Computed values

crystal	space group	system	theory	energy of formation [eV/atom]	measured
tungstia	P2$_{1}$/c	-	r²SCANh	-2.27	WO3 (monoclinic, P21/c): formation enthalpy -842.7 kJ/mol (298 K)
K3 Mg1 Na1 P14	P1	spin-paired calculation	r2SCAN	-0.41	-
As1 Cu1 K1 Zn1	R3m	-	r²SCAN+rVV10	-0.11	-
Hg1 S2	Pnnm	-	r2SCAN	-0.04	-
Ag1 As1 Ga3 S2 Sb1	Pmc2$_{1}$	-	HSE06	-0.45	-
B2 Be1 O4	Pc	-	r2SCAN	-2.67	-
BiAuO2	C2/c	-	r2SCAN	-0.75	-
Cs4ZnGa2SnTe8	Cc	-	r2SCAN	-0.86	-
thallium phosphide	P2$_{1}$2$_{1}$2$_{1}$	-	r2SCAN	0.03	-
ditantalum pentoxide	C2	-	r²SCANh	-2.68	Ta2O5 (phase not stated): formation enthalpy -486 kcal/mol (298 K)
In1 Sb7 Sn4	P3m1	-	r²SCAN+rVV10	0.05	-
Ca1 Mn2 N2	P$\bar{3}$m1	-	r2SCAN	-0.74	-
copper monoxide	Pbam	-	r²SCAN+U	-0.79	CuO (C2/c): formation enthalpy -37.1 kcal/mol (298 K)
ZnAs2	I4122	-	HSE06	-0.15	ZnAs2 (P21/c): formation enthalpy -73.61 kJ/mol (emf of a molten-salt cell)
Au2 Na2 Zn1	I4/mmm	-	r2SCAN	-0.14	-
F9 Ga3 H4 N1	P6$_{3}$mc	-	r2SCAN	-2.08	-
C6 Na1	P6/mmm	-	r²SCAN+rVV10	0.02	-
Y3BiAl2O9	P21/c	-	r2SCAN	-3.25	-
Ga1 P1 S1 Zn1	R3m	-	r2SCAN	-0.73	-
Te1 Ti2	P4/nmm	-	r²SCAN+rVV10	-0.53	-
La1 N1 O5 Sr1 Ti2	Pc	-	r2SCAN	-3.21	-
Mo1 Si4 Ti1	P4/mmm	-	PBEsol	-0.55	-
ordered W$_{0.5}$Mo$_{0.5}$C	P$\bar{6}$m2	-	r2SCAN	-0.17	-
Ge2 Li1 N4 Zn1	I$\bar{4}$	-	r²SCAN+rVV10	-0.25	-
LiMg4Cu4Ge4	P-43m	-	PBEsol	-0.19	-
ZnGeSe3	C222	-	r²SCAN+rVV10	-0.49	-
Rb1 Si1 Te4 Tl1 Zn1	C2/c	-	HSE06	-0.55	-
Ag3Au2In	R32	-	r2SCAN	-0.10	-
Ta3Nb6H5O7	P4/mmm	-	r2SCAN	-1.44	-
MgGa2GeN4	Cmc21	-	r²SCAN+rVV10	-0.71	-
Sr2CdO3	P-3m1	-	r2SCAN	-2.39	-
TiW3B4	Pmm2	-	r2SCAN	-0.60	-